Simulation summary

Within r²SCAN, Li2Ni2O3 [R-3m] is found to have a computed E_gap of 2.69 eV.
Within GW (G0W0@r²SCAN), NaGe2N3 [Cmc21, orthorhombic] (start: r²SCAN) is found to have a computed E_gap of 4.41 eV.
Within HSE06, Cs2NbVO6 [P21] is found to have a computed E_gap of 4.62 eV.
tetratantalum hafnium pentacarbide [I4/m, tetragonal] was studied in r²SCAN, where its computed E_gap equals 0.00 eV.
Ca11Te9Cl4 [R-3m] was studied in HSE06, where its computed E_gap equals 2.59 eV.
Within HSE06, anorpiment (As2S3) [P-1] is found to have a computed E_gap of 2.64 eV. In the lab, As2S3 (amorphous, glass) shows a band gap of 2.5 eV.
Within r²SCAN+rVV10, Nb3Sn8 [C2/c, monoclinic] (no spin) is found to have a computed E_gap of 0.00 eV.
C15 ZrV2 [Fd-3m] was studied in r²SCAN, where its computed E_gap equals 0.00 eV. Measurements on it find a band gap of 0 eV (a metal, no gap).
defect chalcopyrite CdGa2Se4 [I-4] was studied in r²SCAN+rVV10, where its computed E_gap equals 1.96 eV. Measurements on CdGa2Se4 (I-4) find a band gap of 2.43 eV (single crystal, photoelectric measurements).
Within HSE06, chalcopyrite CuBS2 is found to have a computed E_gap of 2.74 eV. In the lab, it shows a band gap of 3.61 eV (powder, UV-Vis diffuse reflectance).
Cs2CaMgCl6 [P4/mmm, tetragonal] was studied in HSE06, where its computed E_gap equals 6.22 eV.
spinel dilithium tetrachlorozincate was studied in DD-RSH-CAM with spin-orbit coupling, where its computed E_gap equals 7.82 eV.
Ba2PtH6 [I4/mmm, tetragonal] was studied in HSE06, where its computed E_gap equals 2.07 eV.
pentalithium aluminate [Pmmn, orthorhombic] was studied in GW (G0W0@r²SCAN), where its computed E_gap equals 8.37 eV.
Within r²SCAN+rVV10, CsLuO2 [P21/m, monoclinic] is found to have a computed E_gap of 2.32 eV.
Within r²SCAN+U, Sr2NiMnO6 [P-3m1, trigonal] is found to have a computed E_gap of 1.79 eV.
Tl3CdCl5 [I4/mcm, tetragonal] was studied in r²SCAN+rVV10, where its computed E_gap equals 3.03 eV.
Within HSE06, α-Zn3P2 [P42/nmc] is found to have a computed E_gap of 1.22 eV. Experimentally, Zn3P2 (P42/nmc) has a band gap of 1.5 eV (300 K, direct).
ScAlCO [P3m1, trigonal] was studied in r²SCAN+rVV10, where its computed E_gap equals 1.44 eV.
Within HSE06, TlH4F5 [I41/a, tetragonal] is found to have a computed E_gap of 6.47 eV.
Within HSE06+D3, rhombohedral bismuth iodide [R-3, rhombohedral] is found to have a computed E_gap of 3.03 eV. When BiI3 (R-3) is measured, the band gap is 1.78 eV (rhombohedral, indirect).
Within r²SCAN, RaZnOSe [Cmcm, orthorhombic] is found to have a computed E_gap of 2.12 eV.
Within r²SCAN, La3CuAl5 [P-62m] is found to have a computed E_gap of 0.00 eV.
Within HSE06, GaRhF6 [R-3, rhombohedral] is found to have a computed E_gap of 3.96 eV.